Computed values

We ran GGA-PBEsol on NbCr₂Si₆ (niobium chromium silicide) in #21 (+2% (001) biaxial strain) and found that its average volume per atom is 13.0 A^3/atom.
When intermetallic Ag₉NiSn₃ in #157 is calculated with GGA-PBE, the average volume per atom is 18.9 A^3/atom.
When ZrNb₂N₃ (zirconium niobium nitride) in #164 is calculated with r2SCAN meta-GGA, the average volume per atom is 11.1 A^3/atom.
We ran SevenNet-0 (machine-learned potential) on Ge3N4 in I-43d (at 4 GPa) and found that its average volume per atom is 11.3 A^3/atom.
When InGaAl2P4 in Pm (Pm order with 62% unlike pairs) is calculated with DFT-LDA, the average volume per atom is 21.1 A^3/atom.
When GeO2 (P3121) is measured, the volume is 13.53 Å³/atom (diffraction). When α-quartz GeO₂ in #152 is calculated with PBE+D3(BJ), the average volume per atom is 13.5 A^3/atom.
We ran r2SCAN+rVV10 on Ge4STe3 in Pm (+1.5% biaxial strain in the (010) plane) and found that its average volume per atom is 26.6 A^3/atom.
When Pb₄Sn₂S₄TeSe in #38 (+1% (001) biaxial strain) is calculated with GGA-PBE, the average volume per atom is 29.8 A^3/atom.
Experimentally, unstrained Pr2CuO4 (I4/mmm) has a volume of 13.69 Å³/atom (diffraction). When Pr₂CuO₄ (praseodymium copper oxide) in #139 (-3% [100] uniaxial strain) is calculated with CHGNet 0.3.0 (machine-learned potential), the average volume per atom is 14.2 A^3/atom.
When NiPSe3 in R3 (+0.75% biaxial strain in the (0001) plane) is calculated with r2SCAN+rVV10, the average volume per atom is 21.6 A^3/atom.
Experimentally, YNbO4 (C2/c) at ambient pressure has a volume of 12.22 Å³/atom (diffraction). When YNbO₄ (yttrium niobium oxide) in #115 (at 6 GPa) is calculated with GGA-PBEsol, the average volume per atom is 10.9 A^3/atom.
In the lab, unstrained BN (P63/mmc) shows a volume of 9.04 Å³/atom (diffraction). We ran optB88-vdW on h-BN in #194 (-0.5% (0001) biaxial strain) and found that its average volume per atom is 8.9 A^3/atom.